DFT results

BEEF-vdW predicts that ThO2 (Fm-3m) has a bulk modulus B0 of 181 GPa. As measured, it has a bulk modulus of 198 GPa (high-pressure experiment).

r2SCAN0 predicts that monoclinic VAg3O4 (based on the r2SCAN crystal structure) has a calculated bandgap of 3.00 eV.

HSEsol predicts that Ga5Y3O12 garnet has a formation energy per atom of -2.77 eV/atom.

vdW-DF-cx predicts that barringerite (Fe2P) has a Fe spin magnetic moment ms of 1.78 μB. In the lab, it shows an ordered moment of 2.2 μB (for Fe, the largest, at the site with five P neighbours, by neutron diffraction).